Computed values

At the r2SCAN level, the (010) surface of PtNiSi2 (space group Pmc21) (22.9 Å film) shows a workfunction of 4.71 eV.
According to PBEsol, the (101) surface plane of HfWO4 (space group No. 123) (t_film = 8.6 Å) has a workfunction of 3.83 eV.
According to PBEsol, the (100) surface plane of ordered Zr0.5Ti0.5Si (space group No. 31) (t_film = 7.4 Å) has a workfunction of 3.79 eV.
According to PBEsol, a sheet of HfSn3Te2S6 (remark: doubtful) has a workfunction of 5.30 eV.
At the r2SCAN level, the (010) surface plane of InS (indium monosulfide) (space group No. 58) (t_film = 21.4 Å) shows a workfunction of 4.58 eV.
According to vdW-DF-cx, a (001) film of MoPt (about 10 Å thick ({10-10} on the underlying hexagonal axes), with Ir for the outermost Pt) has a workfunction of 4.72 eV.
At the PBE level, a (001)-oriented film of NiO (nickel monoxide) (thickness ≈ 8 Å, Cd substituted for the outermost Ni) shows a workfunction of 3.88 eV.
According to PBE, the (111) surface plane of cubic palladium diselenide (t_film = 10.9 Å) has a workfunction of 5.41 eV. In experiments on PdSe2 (puckered pentagonal layered, Pbca), the work function is 4.88 eV (film, 20 layers, Kelvin probe force microscopy).
At the PBE level, the (11-20) surface plane of CoAg (space group No. 166) (t_film = 8.1 Å) shows a workfunction of 4.13 eV.
According to PBEsol, the (010) surface plane of Nb2GeS (space group No. 44) (t_film = 5.2 Å) has a workfunction of 4.24 eV.
According to r2SCAN, the (110) surface plane of TiCoCuAl (space group No. 25) (t_film = 4.4 Å) has a workfunction of 4.58 eV.
At the PBE+D3(BJ) level, the (101) surface of CuO (space group P42/mmc) (5.0 Å film) shows a workfunction of 5.09 eV. Experiment gives CuO (C2/c) a work function of 5.34 eV (photoelectric threshold of semiconductor, surface possibly not fully clean).
At the WC level, the (001) surface plane of MnP-type zirconium monotelluride (t_film = 10.6 Å) shows a workfunction of 3.84 eV.
At the PBEsol level, the (100) surface of GaAl (space group Cmmm) (18.2 Å film) shows a workfunction of 4.21 eV.
According to PBEsol, a freestanding sheet of TiSnSe4 (space group No. 12) (N = 2 layers) has a workfunction of 5.76 eV.
At the PBEsol level, the (11-20) surface plane of CoCu3Al2 (space group No. 166) (t_film = 3.9 Å) shows a workfunction of 4.46 eV.
According to LDA, a (001)-oriented film of Pt (platinum) (thickness: approx. 10 Å) has a workfunction of 6.08 eV.
According to r2SCAN, the (10-10) surface plane of hexagonal nickel(II) selenide (t_film = 9.5 Å) has a workfunction of 5.19 eV.
At the PBE level, a (001)-oriented film of NiSi (nickel monosilicide) (thickness: approx. 8 Å) shows a workfunction of 4.41 eV.
According to PBEsol, a (10-10)-oriented film of AuZnGa (ca. 12 Å thick, in the ordered crystal's own setting, outermost Au sites occupied by Hg) has a workfunction of 4.48 eV.
At the PBE level, the (10-11) surface plane of Ni3S2 (nickel subsulphide) (space group No. 155) (t_film = 4.1 Å) shows a workfunction of 4.66 eV.
According to PBE, the (100) surface plane of WGe2 (tungsten digermanide) (space group No. 139) (t_film = 8.3 Å) has a workfunction of 4.70 eV.
According to PBE, the (0001) surface of VAlO3 (space group R-3) (9.1 Å film) has a workfunction of 3.12 eV.
At the PBEsol level, a (0001)-oriented film of Pt2Rh (approximately 14 Å thick, {111} in cubic notation) shows a workfunction of 5.71 eV.